Computed values

Q: What does r2SCAN+U give for FeIn7V8O28 [C2]?
A: The calculated density is 4.90 g/cm3.

Q: What does r2SCANh give for ScMoO4 [Pbcn]?
A: The V/N is 11.4 Å³ per atom.

Task: estimate the PET-MAD, on structures that it relaxed and DFT didn't result for a Pt4AuZn(131) slab [Cmmm] (remark: on (131), nearest to Pt).
Answer: co-adsorption energy of neighbouring CH4 fragments from a machine-learning interatomic potential at its own optimised geometries -0.07 eV

Q: What does the study of a defect (r2SCAN, against HSE06's band edges) give for Ag in an interstitial position in rhombohedral BiAlO3?
A: The ΔEf of the defect at midgap under optimal growth conditions for its formation is 5.13 eV and the ΔEf of the interstitial (EF at mid-gap, μ of the pure element) is 5.13 eV.

Task: estimate the DFT-r2SCAN result for the (10-10) surface of AlTi2V2N3 [P63/mmc] (remark: on (10−10), next to V).
Answer: r2SCAN NH3* dissociation barrier 1.01 eV, r2SCAN E_act for surface dissociation of NH3 (gas-phase initial state) 0.15 eV and r2SCAN transition-state energy for NH3 dissociation 0.151 eV

Task: estimate the r2SCAN, against HSE06's band edges result for Ag in an interstitial position in bixbyite indium oxide [Ia-3].
Answer: depth ΔE of the deepest defect level from the closer of Ec and Ev 0.85 eV

Q: What does DFT-r2SCAN give for Cr3C2 (chrome carbide) [Cmcm]?
A: The net spin moment is 0.00 μ_B/atom.

Task: estimate the DFT-r2SCAN result for La27MnIr17 [P1] (remark: the magnetic order is undecided).
Answer: maximum magnetic moment on an individual atom 3.85 μB, volume magnetization μ0M 0.02 T, absolute spin polarisation at the Fermi level 11 % and energy change from FM to the most stable non-FM ordering 3 meV per magnetic atom

Q: What does DFT-r2SCAN give for the (101) surface of LiRh3 [Imm2]?
A: The surface energy is 2.07 J/m2.

Task: estimate the DFT-r2SCAN result for W15RhC16 [Fmm2].
Answer: E_f -0.10 eV per atom

Task: estimate the DFT-r2SCAN result for the (411) surface of Cs2(NO2)(NO3) [Ima2].
Answer: surface energy 0.15 J/m2

Task: estimate the diffusion Monte Carlo on cohesion (with LDA's fixed nodes, against r2SCAN+rVV10) result for Cd5OS4 [I-4m2].
Answer: DMC correction to E_coh -0.22 eV per atom

Task: estimate the the study of a defect (r2SCAN+rVV10, against HSE06's band edges, with one trapped carrier's self-interaction removed) result for an As dopant on a Se site in CdZn2Se3 [Cc].
Answer: ΔEf of the defect at midgap under optimal growth conditions for its formation 0.65 eV

Q: What does r2SCANh give for Y17Ir6AsO36 [P1]?
A: The V/N is 13.3 Å³ per atom.

Task: estimate the DFT-r2SCAN result for Hf5Pb3B [P63/mcm].
Answer: E_f -0.35 eV per atom

Q: What does DFT-r2SCAN give for half-Heusler MnAuSn?
A: The net spin moment is 1.40 μ_B/atom.
Measurements on it find a saturation moment per atom of 1.267 μB (saturation magnetisation).

Task: estimate the DFT-r2SCAN result for D019 WCo3 [P63/mmc].
Answer: calculated density 13.02 g/cm3, decomposition energy (negative if stable) 88 meV per atom, E_coh 5.45 eV per atom and density of states at the Fermi level 0.67 per eV per atom

Task: estimate the r2SCAN+U result for BaCu3O4 [Cmmm].
Answer: V/N 15.0 Å³ per atom
When it is measured, the volume is 14.80 Å³/atom (diffraction).

Task: estimate the r2SCAN+U result for a neutral Fe vacancy in Sr11LaFe6Mo6O36 [P1] (Fe-rich).
Answer: formation energy E_f 1.88 eV

Q: What does DFT-HSE06 give for PbSc2I2 [R-3m] (remark: without spin-orbit coupling)?
A: The calculated energy gap is 0.22 eV.

Q: What does r2SCAN+rVV10 give for CaIn2 [P63/mmc]?
A: The net spin moment is 0.00 μ_B/atom.

Q: What does DFT-r2SCAN give for a Co2InGe(331) slab [Fm-3m]?
A: The work function φ is 4.49 eV.

Task: estimate the DFT-HSE06 result for TlGeS2 [Pnma].
Answer: calculated energy gap 2.28 eV

Task: estimate the DFT-r2SCAN result for Co4AlSi3 [R3].
Answer: bulk modulus 214 GPa